## Zn4BaO5 (C2)
r2SCAN results
crystallographic density Dx: 5.84 g/cm^3
E_compound − E_competing phases: 109 meV atom⁻¹
cohesive energy: 3.99 eV per atom

## ScRuSn2 (Immm)
r2SCAN results
ΔEf: -0.5 eV per atom

## PdBiLaS5 (P21/c)
r²SCAN+rVV10 results
V/N: 22 Å³ per atom

## Tl2NiGeO5 (P-1)
r²SCAN+U results
ΔEf: -1.3 eV per atom

## Ti2Fe2GaC3 (P63/mmc)
r2SCAN results
crystallographic density Dx: 6.23 g/cm^3
cohesive energy: 5.98 eV per atom
electronic density of states at the Fermi level N(EF): 0.24 per eV per atom

## ordered LaFe2Sn0.5Ge1.5 (Amm2)
PBEsol results
crystallographic density Dx: 7.84 g/cm^3
E_compound − E_competing phases: 77 meV atom⁻¹
electronic density of states at the Fermi level N(EF): 0.80 per eV per atom

## Gd2BaK2O5 (R3m)
HSE06 results
theoretical bandgap: 4.3 eV

## LaAlO3 (P63/mmc)
r2SCAN results
V/N: 14 Å³ per atom
expt.: LaAlO3 (Pm-3m): volume 11.11 Å³/atom (diffraction)

## TaCo2As3 (Cmcm)
r²SCAN+rVV10 results
crystallographic density Dx: 10.05 g/cm^3
E_compound − E_competing phases: 320 meV atom⁻¹
cohesive energy: 4.65 eV per atom
electronic density of states at the Fermi level N(EF): 0.29 per eV per atom

## LiZn2GaSe4 (I-42m)
HSE06 results
theoretical bandgap: 2.8 eV

## ordered BeGa0.5Al2.5SiN5 (P21), (100) surface plane
r2SCAN results
γ_surf: 2.1 J m⁻²

## NiNbC (P4/nmm)
PBEsol results
net spin moment: 0.0 μB/atom